DFT results

## lanthanum yttrium oxide in #161
an estimate of Ce³⁺'s light (r²SCAN+U ΔSCF and a learned potential's force constants, scaled to measurement) results
predicted energy of the 5d–4f luminescence of Ce³⁺: 2.37 eV

## Ca3MgCdO5 in P3m1
HSE06 with spin-orbit coupling where it matters, over all directions results
CBM effective mass: 0.48 mₑ

## As₆BiGa₉Ge₂ in #44, (100) face
r2SCAN results
surface formation energy: 0.64 J/m²

## TaNb2MoIr2Pt6 in Pmm2
r2SCAN results
calculated bandgap energy: 0.00 eV